DFT results

hexagonal close-packed Y, (10-10) slab, 9.3 Å thick by DFT (PBEsol) => E_vac − E_F 3.37 eV; vs experiment: Y (P63/mmc): work function 3.1 eV (photoelectric measurement)